Benchmark for CH2ClHgN5 (P21/c)

Volume: calculated: r²SCAN+rVV10 11.97 Å³/atom | experiment: 12.29 Å³/atom (296 K, diffraction)